tulameenite (FePt2Cu): theory against experiment

Lattice constant a. Calculations give 3.895 Å with DFT-PBEsol and 2.764 Å with DFT-r2SCAN. Experiment gives 3.902 Å (tulameenite).

Lattice constant c. Calculations give 7.165 Å with DFT-r2SCAN and 3.544 Å with DFT-PBEsol. Experiment gives 3.577 Å (X-ray diffraction) and 3.585 Å (tulameenite).

Density. Calculations give 15.46 g/cm³ with DFT-r2SCAN, 15.74 g/cm³ with DFT-PBEsol and 15.64 g/cm³ with r2SCAN+rVV10. Experiment gives 14.9 g/cm³ (tulameenite), 15.6 g/cm³ (tulameenite, calculated from lattice constants, X-ray cell) and 15.21 g/cm³ (tulameenite, calculated from X-ray cell).